First-principles data

AgCu₂Sn (space group F-43m, cubic); r²SCAN; average DOS within approximately ±0.2 eV of the Fermi level: 0.220 states/eV per atom; Fermi velocity averaged over the Fermi surface: 12.30 10⁵ m/s
Ga₃Al₃NP₅ (space group Cm, monoclinic), uniaxial strain ε = +2% along [010]; GGA-PBE (remark: doubtful: the gap is so narrow that the bands may be crossed or inverted); theoretical band gap: 0.12 eV
Ta2ZnPb (space group Pmmm); GGA-PBE; average DOS within approximately ±0.2 eV of the Fermi level: 0.579 states/eV per atom
Ga2AlPAs2 (space group P3m1); DFT-LDA; lowest q = 0 optical phonon frequency ν_opt (minus sign if imaginary): 57.85 cm⁻¹
hexagonal close-packed vanadium metal; GGA-PBEsol; average DOS within approximately ±0.2 eV of the Fermi level: 1.686 states/eV per atom
CSi₂O₆ (space group C2, monoclinic); MACE-MPA-0 (machine-learned potential); G_H: 68.37 GPa; VRH Young's modulus: 163.5 GPa; VRH Poisson's ratio: 0.196; longitudinal sound velocity v_l (polycrystalline): 8.000 km s⁻¹; S-wave velocity of the polycrystalline material: 4.920 km s⁻¹; Debye temperature from elastic constants: 732.9 K
B1 lithium chloride; MACE-MPA-0 (machine-learned potential); volume: 17.4 Å³ per atom [observed: volume = 17.00 Å³/atom (diffraction)]
1T-tin(IV) selenide; GW (G0W0@PBE); theoretical band gap: 0.74 eV [observed: band gap = 1.0 eV]
ordered Sn₀.₄Si₀.₆C (space group R3m, rhombohedral); MACE-MPA-0 (machine-learned potential) (remark: without LO-TO splitting); highest-frequency Γ mode without LO–TO splitting: 784 cm⁻¹
Sr₂ZrMnO₆ (space group P4/mmm, tetragonal); PET-OMat-S (machine-learned potential) (remark: not the ground state; without LO-TO splitting); highest-frequency Γ mode without LO–TO splitting: 739 cm⁻¹
Ge₂NBr (space group Pmn2₁, orthorhombic); DFT-LDA; volume: 17.9 Å³ per atom
GaAlP2 (space group P-4m2), +1.2% biaxial strain in the (110) plane; GGA-PBEsol; volume: 20.5 Å³ per atom
Sn₂CO₂, isolated sheet, biaxial strain ε_∥ = +1.5%; MACE-MPA-0+D3(BJ) (machine-learned potential) (remark: without LO-TO splitting); highest-frequency Γ mode without LO–TO splitting: 525 cm⁻¹
ilmenite zinc tin trioxide; HSE06@PBE; theoretical band gap: 3.24 eV [observed: optical gap = 3.7 eV (at an unstated temperature, by optical absorption)]
Mg5CuO6 (space group Cmmm); MACE-MPA-0 (machine-learned potential); volume: 9.6 Å³ per atom
Al3P2As (space group I-4m2), on the lattice of Ga3P2As; MACE-MPA-0+D3(BJ) (machine-learned potential); compression modulus: 96 GPa